Computed values

Compound; Space group; Case; Method; Remark; Result; experiment
Co2 Ni1 Pt1; Pmma; external pressure of 2 GPa; EAM (force field); -; mean atomic volume 12 Å^3/atom; -
PtIn2; I4/mcm; -; r2SCAN; -; formation energy per atom -0.5 eV atom⁻¹; -
Ce2 Cl2 Ge1; P-3m1; -; LDA; -; largest local magnetic moment (spin contribution) 0.760 Bohr magnetons; -
LiFeSn2O6; R3; spins parallel; r2SCAN; -; total magnetic moment per atom 0.5 Bohr magnetons per atom; -
Cr1 O6 Pb2 W1; Fm-3m; -; rMS-RPBEl; -; total magnetic moment per atom 0.2 Bohr magnetons per atom; -
cubic scandium nitride; -; under biaxial strain of +1% in the (001) plane; r2SCAN; without LO-TO splitting; highest Γ-point phonon frequency 326 cm-1; ScN (Fm-3m): highest zone-centre phonon = 340.7 cm⁻¹ (film, spectroscopic ellipsometry)
Ge1 O6 Pb1 Te1; P312; -; MS2; -; computed minimum direct band gap 2.788 eV; -
zinc thiogallate (ZnGa2S4); P-3m1; external pressure of 8 GPa; SOGGA11-X; -; computed minimum direct band gap 3.963 eV; -
Sc8 Se1 Te3; Amm2; -; mBEEF; doubtful: it includes the strain energy of another functional's geometry; formation energy per atom -0.8 eV atom⁻¹; -
Cr2OSBr2; Pmmn; at 1 GPa; r2SCAN; -; computed band gap E_g 0.9 eV; -
C1 Si1 Ti1 W1; R3m; +2.4% (0001) biaxial strain, out-of-plane dimension fixed; PET-MAD-S 1.6 (machine-learned potential); -; "ΔE vs. the undeformed cell 19.17 meV atom⁻¹; avg. in-plane stress (+ = tension) 9.479 GPa"; -
Na2AlF6; P-3m1; at 15 GPa; BEEF-vdW; -; mean atomic volume 10 Å^3/atom; -
ReO3-type tungsten trioxide; -; -; r2SCAN; -; "mass per unit volume 6.973 g/cm^3; avg. NN distance r_NN 1.904 Å; a 3.808 Å; minimum nearest-neighbour distance for W 1.904 Å"; "a = 3.772 Å (powder); WO3 (P21/c): density = 7.16 g/cm³ (crystalline, approximate)"
Ir1 Ni4; I4/mmm; -; HSE06; doubtful: it includes the strain energy of another functional's geometry; formation energy per atom 0.0 eV atom⁻¹; -
Magnéli phase Ti9O17; -; under biaxial strain of -1% in the (010) plane; r2SCAN+D3(BJ)-ATM; -; mean atomic volume 10 Å^3/atom; unstrained Ti9O17 (P-1): volume = 10.45 Å³/atom (diffraction)
Cu3Ni; P4/mmm; -; PBEsol; -; "mass per unit volume 9.299 g/cm^3; avg. NN distance r_NN 2.487 Å; a 2.508 Å; cell length c 7.077 Å; average nearest-neighbor distance at the 12-coordinate Cu site 2.512 Å"; -